PET-OMAD-S (machine-learned potential) predicts that L12 TiPd3 (space group Pm-3m) has an isotropic shear modulus μ (Hill approximation) of 96.68 GPa, a Young's modulus E in the Hill approximation of 247.7 GPa, a C11 of 285.6 GPa, a C12 of 140.2 GPa, a C44 of 117.0 GPa and a Poisson's ratio (Voigt–Reuss–Hill average) of 0.281.
As measured, AgI (P63mc) has a highest zone-centre phonon of 112 cm⁻¹ (nanostructure, Raman scattering). DFT (PBEsol) gives β-AgI (space group P63mc) (remark: without LO-TO splitting) an ω_max(Γ) of 124 cm⁻¹.
In experiments on OsTi (Pm-3m), the volume is 14.61 Å³/atom (diffraction). DFT (r2SCAN) predicts that B2 OsTi has a mean atomic volume of 14.7 Å³ per atom.
As measured, SiO2 (P3221) has a volume of 12.56 Å³/atom (diffraction). DFT (PBEsol) gives beta-cristobalite silica (space group I-42d) a mean atomic volume of 15.2 Å³ per atom.